PET-OMat-S (machine-learned potential) gives C$_{7}$Ta$_{5}$W$_{2}$ [R$\bar{3}$m] a volume of 11.0 Å³/atom.
rVV10 predicts that Cu$_{3}$GeO$_{4}$ [Cm] has a volume of 11.6 Å³/atom.
rVV10 predicts that SnZnO2 [P4mm] (at 6 GPa) has a volume of 14.8 Å³/atom.
MACE-MPA-0 (machine-learned potential) predicts that CHf$_{2}$In MAX phase has a volume of 17.7 Å³/atom.
PBEsol predicts that NiSn$_{2}$Zn [P$\bar{3}$m1] (-3% isotropic strain within the (0001) plane) has a volume of 18.0 Å³/atom.
LDA predicts that Ga$_{5}$N$_{6}$Y [P3m1] has a volume of 12.0 Å³/atom.
r2SCAN gives La$_{4}$O$_{9}$Y$_{2}$ [C2/m] (-1.5% isotropic strain within the (001) plane) a volume of 15.1 Å³/atom.
PBEsol gives Ag$_{6}$GaSn [Pmm2] (+1.5% isotropic strain within the (001) plane) a volume of 17.5 Å³/atom.
AM05 predicts that ClCo$_{2}$N [P3m1] has a volume of 12.2 Å³/atom.
PBEsol predicts that HgSSeZn [R3m] (ε_[0001] = -1%, uniaxial) has a volume of 23.8 Å³/atom.
AM05 gives Mg2TiO4 [P4122] a volume of 10.8 Å³/atom.
PBE+U gives GdRh$_{3}$Si$_{7}$ [R$\bar{3}$c] a volume of 15.4 Å³/atom.
PBE predicts that CaHf$_{2}$O$_{6}$Sr [P4/mmm] (at 3 GPa) has a volume of 13.7 Å³/atom.
PBEsol gives MgZnO2 [P3m1] (P3m1 order with 17% unlike pairs) a volume of 11.9 Å³/atom.
PBE predicts that Hf$_{3}$N$_{5}$Zr$_{2}$ [R$\bar{3}$m] has a volume of 11.9 Å³/atom.
LDA predicts that Al$_{3}$As$_{4}$In [P$\bar{4}$3m] has a volume of 23.8 Å³/atom.
rSCAN gives B1 CGe a volume of 10.1 Å³/atom.
MACE-MPA-0 (machine-learned potential) predicts that AsLiO$_{3}$ [R$\bar{3}$c] has a volume of 11.7 Å³/atom. Measurements on AsLiO3 (R-3) find a volume of 9.48 Å³/atom (diffraction).
PBEsol predicts that NbSi$_{4}$Zr [Amm2] has a volume of 15.5 Å³/atom.
PBE+D3(BJ) gives TePBr [P-6m2] a volume of 23.6 Å³/atom.
GFN1-xTB (tight binding) predicts that CSi$_{3}$ [P$\bar{4}$m2] has a volume of 16.0 Å³/atom.
MACE-MPA-0 (machine-learned potential) gives CdCuO$_{4}$Sn$_{2}$ [Pm] a volume of 17.8 Å³/atom.
PET-OMat-S (machine-learned potential) predicts that Cd$_{5}$S$_{2}$Se$_{2}$Te [I$\bar{4}$m2] (ε_[001] = -3%, uniaxial) has a volume of 29.3 Å³/atom.
PBE gives Ge$_{5}$N$_{8}$Si [F$\bar{4}$3m] a volume of 9.9 Å³/atom.